When As2CCa2Y2(11-20) (P-6m2) (d_slab = 10.4 Å) is calculated with DFT-LDA, the work function Φ is 3.40 eV.
When As2K2Ni (Cmcm) is calculated with GGA-PBEsol, the average volume per atom is 25.7 Å³/atom. In the lab, it shows a volume of 26.32 Å³/atom (diffraction).
We ran HSE03 on CIn2S(11-20) (P3m1) (d_slab = 3.8 Å) and found that its calculated band-gap energy is 1.63 eV.
We ran DFT-LDA on neutral antisite silicon on the germanium sublattice (next to 1 Ir, 5 Ni and 2 Si) in Ge2IrNi7Si6 (Pm) (simulation box of 32 atoms) and found that its density of states N(E) averaged over approximately EF ± 0.4 eV is 0.299 states/eV per atom.
We ran PBE+D3(BJ) on a sheet of tin monoxide (Pmn21) (N = 4 layers) and found that its energy of cleavage is 0.42 J m-2.
We ran GGA-PBEsol on the (010) surface of InGaN2 (Cm) (5.0 Å film) and found that its specific surface energy is 1.60 J m-2.
When a neutral Ge vacancy (next to 1 Ge and 3 Si) in SiGe (Cm) (36-atom cell, Si-rich) is calculated with GGA-PBE (remark: doubtful), the formation energy E_f is 3.06 eV.
When CHfNNb (P-6m2) is calculated with GGA-PBEsol, the density of states N(E) averaged over approximately EF ± 0.2 eV is 0.382 states/eV per atom and the Fermi velocity averaged over the Fermi surface is 6.057 10⁵ m/s.
We ran GGA-PBE on a (001) film of copper (roughly 11 angstroms thick) and found that its density of states N(E) averaged over approximately EF ± 0.2 eV is 0.333 states/eV per atom.
We ran GGA-PBEsol on Co6IrPd3 (Pm) and found that its formation energy per atom is 0.11 eV per atom.
When rock-salt nickel hydride(001) (d_slab = 11.0 Å) is calculated with GGA-PBE, the work function Φ is 4.59 eV.
When Al2InP3(11-20) (P3m1) (d_slab = 8.0 Å) is calculated with HSEsol, the E_vac − E_VBM is 6.08 eV.
When GeSi2(100) (C2/m) (5.8 Å thick hydrogen-passivated film) is calculated with DFT-LDA, the calculated direct gap Eg,dir is 1.404 eV.
When a neutral missing aluminum atom in Al2LiRh (Fm-3m) (simulation box of 32 atoms) is calculated with r2SCAN meta-GGA, the mean outward displacement of first-shell atoms from the defect site is -0.090 Å and the maximum host-atom displacement Δr_max is 0.240 Å.
When iodine on the sulfur site in ordered HgS0.25Te0.75 (I-42m) (1 out of 4) is calculated with GGA-PBEsol, the calculated HOMO-LUMO gap is 0.000 eV.
We ran revTPSS on cadmium indium sulfide (Fd-3m) and found that its calculated band-gap energy is 1.40 eV. When it is measured, the band gap is 2.28 eV (spinel, 300 K, indirect, allowed, optical).
We ran MACE-MPA-0 (machine-learned potential) on the (100) surface of TaWGe4 (Cmmm) (4.7 Å film) and found that its specific surface energy is 1.22 J m-2.
When α′-CoFe is calculated with GGA-PBEsol (remark: doubtful), the Fermi velocity averaged over the Fermi surface is 3.423 10⁵ m/s.
We ran GGA-PBE on neutral boron in an interstitial position in CHfNZr (P4/mmm) (simulation box of 32 atoms) and found that its density of states N(E) averaged over approximately EF ± 0.4 eV is 0.244 states/eV per atom.
We ran PET-MAD-S 1.6 (machine-learned potential) on Al6As3P2Sb (Cm) and found that its average volume per atom is 23.1 Å³/atom.
When the neutral silver self-interstitial in silver diphosphide (P21/c) (supercell size: 24 atoms, chemical potential limit: P-rich) is calculated with PBE+D3 (remark: doubtful: it includes the strain energy of another functional's geometry), the formation energy E_f is 2.24 eV.
We ran SCAN on Y substituting for Hf (site 1 of 2) in Hf3ZrO8 (Pmm2) (1 in 6) and found that its calculated width of the largest electronic gap close to EF is 4.732 eV and its calculated HOMO-LUMO gap is 0.000 eV.
When rock-salt rubidium hydride(110) (Fm-3m) (d_slab = 8.4 Å) is calculated with r2SCAN+rVV10 (remark: doubtful: it includes the strain energy of another functional's geometry), the specific surface energy is 0.33 J m-2.
When Ta substituting for W in WMoSe3Te (P3m1) (1 in 4) is calculated with r2SCAN+rVV10 (remark: doubtful: it includes the strain energy of another functional's geometry), the ΔE_sub is -0.71 eV.
We ran WC on the (110) surface of alpha-CsCl (Pm-3m) (11.5 Å film) and found that its E_vac − E_VBM is 5.41 eV. Measurements on CsCl (Pm-3m) find an ionisation energy of 7.71 eV (photoelectric threshold).
We ran MACE-MPA-0 (machine-learned potential) on GeHfO7Sc2(010) (Cm) (d_slab = 4.4 Å) and found that its specific surface energy is 1.24 J m-2.
When Mo substituting for Hf in TiHfCN (R3m) (1 in 7) is calculated with GGA-PBE, the density of states N(E) averaged over approximately EF ± 0.4 eV is 0.274 states/eV per atom.
We ran GGA-PBEsol on Te substituting for P in MoP (P3m1) (under -0.8% of biaxial strain in the (0001) plane, 1 in 18) (remark: doubtful: it includes the strain energy of another functional's geometry) and found that its ΔE_sub is 3.54 eV.
We ran r2SCAN meta-GGA on gold on the palladium site (site 2 of 3) in Pd4Y3 (R-3) (12.5% Au doping) and found that its cell parameter a is 13.30 Å, its lattice constant c is 5.719 Å, its mean dopant–neighbour distance over the 8 closest atoms is 2.992 Å and its volume change per atom is 1.113 %.
When the (100) surface of BaAl2Te4 (I422) (4.2 Å film) is calculated with GGA-PBEsol, the average nearest-neighbour interatomic distance is 2.760 Å, the film thickness t from the outermost nuclear positions is 2.817 Å and the minimum distance between any two atoms is 2.636 Å.
We ran HSE06@PBE on zinc on the magnesium site in ordered Mg0.5Cd0.5Te (R3m) (biaxially strained by -2% in the (0001) plane ({111} in cubic notation), substituted fraction 1/7) and found that its calculated width of the largest electronic gap close to EF is 2.171 eV and its calculated HOMO-LUMO gap is 2.171 eV.
We ran PBE+D3(BJ) on a sheet of Cd2Cl6Mg (P-31m) (N = 2 layers) (remark: doubtful) and found that its hole conductivity effective mass (directional harmonic mean) is 1.390 mₑ.